Calculations on the (11-1) surface of Sc8Co2Ru (C2/m) (no spin) with r2SCAN+rVV10 yield a work function φ of 2.91 eV.
Calculations on ZnSc2Se4 (Pnma, No. 62) with r2SCANh yield a calculated bandgap energy of 2.11 eV. Experiment gives ZnSc2Se4 (Fd-3m) a band gap of 1.33 eV (powder, band-to-band photoluminescence peak).
Calculations on RaHgTe2 (I4/mcm) with HSE06 yield a calculated bandgap energy of 1.15 eV.
With r2SCAN, we obtain for the (213) FePt2Zn surface (I4/mmm, No. 139) an E_surf of 1.88 J/m².
Calculations on Na3LaO3 (R-3) with r2SCAN+rVV10 yield a modulus of rigidity (G) of 35 GPa and an elastic modulus of 89 GPa.
With r2SCAN, we obtain for BiSb3O6 (Pnma, No. 62) a ρ_calc of 6.20 g/cm³, an E_hull (compound itself excluded from the hull) of 17 meV per atom and an E_coh per atom of 4.07 eV per atom.
Calculations on BaCu2O4 (Cmmm, No. 65) with HSE06 yield a calculated minimum direct band gap of 3.03 eV.
Calculations on the (100) surface of CdZnSe2 (P-4m2) with HSE06, as a correction to r2SCAN+rVV10 yield a HSE06 ionisation potential (IP) of 6.18 eV and an electron affinity χ of the lowest-energy surface calculated with HSE06 of 4.26 eV.
Calculations on the (100) SrTh3CN3 surface (Pm-3m, No. 221) with RPBE yield a ΔE_H (RPBE) of -0.13 eV.
With r2SCAN, we obtain for cobalt monogermanide (Pnma, No. 62) (no spin) a ρ_calc of 8.52 g/cm³, an E_coh per atom of 4.35 eV per atom and a N(EF) of 0.729 per eV per atom. Experimentally, CoGe (Ni3Sn4 type, C2/m) has a density of 8.24 g/cm³ (pycnometric).
With r2SCAN, we obtain for TiCoP (Pnma, No. 62) a modulus of rigidity (G) of 142 GPa and an elastic modulus of 352 GPa.
With r2SCAN+rVV10, we obtain for Mg2Al2Te2S3 (P-3m1, No. 164) a bulk elastic modulus of 36 GPa.
With HSE06, we obtain for K3YSc2Se2S4 (C2/m) a cell volume per atom of 25.1 Å³ per atom.
Calculations on Hf3Si3SbAs2 (C2/m, No. 12) with r2SCAN yield a cell volume per atom of 18.4 Å³ per atom.
With r2SCAN+U, we obtain for Ba2NiIrO6 (P3m1) (remark: the magnetic order is undecided) a largest site-resolved magnetic moment of 1.75 Bohr magnetons, a μ0M of 0.18 T, a magnitude of the spin polarization at the Fermi level of 3 % and an energy by which FM order is favored over the best competing order of -5 meV per magnetic atom.
With r2SCAN, we obtain for Pt3Cu2 (P3m1, No. 156) a modulus of rigidity (G) of 76.1 GPa and an elastic modulus of 205 GPa.
Calculations on the (100) Hf5Si4 surface (P4_12_12, No. 92) with r2SCAN yield an E_surf of 2.10 J/m².
With r2SCAN, we obtain for the (201) surface of Ta2NiRu (Cmcm) an E_surf of 2.63 J/m².
With r2SCAN, we obtain for the (010) surface of Ti2Si3S (Cmcm) an E_surf of 0.48 J/m².
Calculations on alpha-aluminum oxyhydroxide with r2SCAN yield a calculated minimum direct band gap of 6.58 eV.
With r2SCAN+rVV10, we obtain for AgIn2AsSe2 (I-4m2, No. 119) a formation energy from the elements of -0.44 eV per atom.
With r2SCAN, we obtain for Ni16GaSi31 (I-43m) a formation energy from the elements of -0.36 eV per atom.
With r2SCAN, we obtain for Ru2ZrAl (Fm-3m) a formation energy from the elements of -0.74 eV per atom.
Calculations on SrLa2SnF4 (R-3m) with HSE06 (remark: without spin-orbit coupling) yield a calculated bandgap energy of 0.13 eV.